Computed values

PBE run on V2CO2, sheet finished: DOS near EF (about ±0.2 eV) = 0.350 states/eV per atom
r²SCAN run on Mg2Pb (Fm-3m) finished: melting temperature = 879.5 K; vs measured: melting point = 823 K (by thermal analysis)
PBE+rVV10L run on NaLiI2O6 (Pc) (remark: doubtful: it includes the strain energy of another functional's geometry) finished: E_form = -1.0 eV/atom
PBE+D3(BJ) run on WMo3S7Se (P3m1), -1.5% uniaxial strain along [1-100] finished: volume per atom = 17 Å³ per atom
PBE run on NiHgZn2 (P4/mmm) finished: DOS near EF (about ±0.2 eV) = 0.364 states/eV per atom
SCAN run on CdSe (Fm-3m), +3.6% uniaxial strain along [111] finished: volume per atom = 23 Å³ per atom; vs measured: unstrained CdSe (P63mc): volume = 28.05 Å³/atom (diffraction)
PBEsol run on Sn2F3I (Cmcm) finished: hole eff. mass (directional harmonic avg.) = 0.563 m₀
GFN1-xTB (tight binding) run on Ge3Si (R3m), -2.4% biaxial strain in the (11-20) plane finished: lowest Γ-point phonon frequency excluding acoustic modes (imaginary reported as negative) = 51.48 cm-1
PBE run on CdZnS2 (I-42d) finished: Voigt–Reuss–Hill shear modulus = 24.04 GPa, E_VRH = 63.77 GPa, C11 = 81.70 GPa, C12 = 51.99 GPa, C13 = 51.41 GPa
PBE+U run on KNiTlF6 (Imma) finished: magnetic moment per atom = 0.0 μ_B/atom
PBE run on C40 VSi2 finished: DOS near EF (about ±0.2 eV) = 0.582 states/eV per atom
PBE+D3(BJ) run on W2MoReS8 (P3m1) finished: volume per atom = 17 Å³ per atom